First-principles data

When body-centered cubic Nb is calculated with r²SCAN, the cell volume per atom is 18.0 A^3/atom. When it is measured, the volume is 18.56 Å³/atom (diffraction). When VTiBa₂S₆ [P-3m1] (biaxial ε∥ = +1.5%, (0001) plane) is calculated with PET-OMat-S (machine-learned potential), the cell volume per atom is 23.3 A^3/atom. We ran r²SCAN on AlBiGa₂O₆ [Cm] and found that its cell volume per atom is 11.9 A^3/atom. We ran GGA-PBE on Rh₃Mn₂Nd₅ [I2₁3] and found that its cell volume per atom is 24.1 A^3/atom. We ran GGA-PBEsol on ferroelectric orthorhombic ZrO₂ and found that its cell volume per atom is 11.2 A^3/atom. When it is measured, the volume is 11.28 Å³/atom (diffraction). When ZnNiGe₂ [P-3m1] is calculated with GGA-PBEsol, the cell volume per atom is 15.5 A^3/atom. When SnRuSr₂O₆ [I4/m] (biaxial ε∥ = +0.8%, (001) plane) is calculated with GGA-PBEsol, the cell volume per atom is 12.8 A^3/atom. We ran GGA-PBE on MgZn2O3 [Cc] and found that its cell volume per atom is 12.3 A^3/atom. We ran PET-OMAD-S (machine-learned potential) on Hf₂CN [C2/m] and found that its cell volume per atom is 11.8 A^3/atom. When t-Te is calculated with GGA-PBE, the cell volume per atom is 34.6 A^3/atom. When it is measured, the volume is 33.99 Å³/atom (diffraction). When ZnSnO₂ [P4mm] (under 4 GPa) is calculated with SevenNet-0+D3(BJ) (machine-learned potential), the cell volume per atom is 13.6 A^3/atom. We ran GGA-PBE on RhZr [Pm-3m] and found that its cell volume per atom is 17.9 A^3/atom. As measured, it has a volume of 17.24 Å³/atom (diffraction). We ran PET-OMAD-S (machine-learned potential) on NbNa₃O₈ [I-42m] (biaxial ε∥ = -2%, (001) plane) and found that its cell volume per atom is 12.0 A^3/atom. When Ga₃In₄As₃Sb₄ [Cm] (under 1.5 GPa) is calculated with GGA-PBEsol, the cell volume per atom is 28.4 A^3/atom. When SnHf₃O₈ [P-43m] is calculated with PET-OMAD-S (machine-learned potential), the cell volume per atom is 10.9 A^3/atom. We ran WC on Zn₃S₂Te [P3m1] and found that its cell volume per atom is 22.0 A^3/atom. We ran CHGNet 0.3.0 (machine-learned potential) on cubic In₂Ge₂O₇ (biaxial ε∥ = +3.6%, (001) plane) and found that its cell volume per atom is 11.5 A^3/atom. In experiments on unstrained In2Ge2O7 (C2/m), the volume is 12.73 Å³/atom (300 K, diffraction). When VLiNaO₂ [Cm] is calculated with MACE-MPA-0 (machine-learned potential), the cell volume per atom is 13.8 A^3/atom. We ran LDA on ZnCuF₄ [Cmmm] and found that its cell volume per atom is 10.9 A^3/atom. When ordered Ge₀.₄Si₀.₆ [R-3m] is calculated with GGA-PBEsol, the cell volume per atom is 21.0 A^3/atom. When BeTe [Fm-3m] is calculated with GGA-PBEsol, the cell volume per atom is 18.7 A^3/atom. We ran WC on AgAlS2 [R3m] and found that its cell volume per atom is 18.1 A^3/atom. In experiments on AgAlS2 (P3m1), the volume is 18.14 Å³/atom (diffraction). When Ti8BiO7 [Cmmm] (+1.2% biaxial strain in the (001) plane) is calculated with GGA-PBE, the cell volume per atom is 12.8 A^3/atom. We ran PET-OMat-S (machine-learned potential) on In2PbP2 [Cmcm] and found that its cell volume per atom is 25.8 A^3/atom.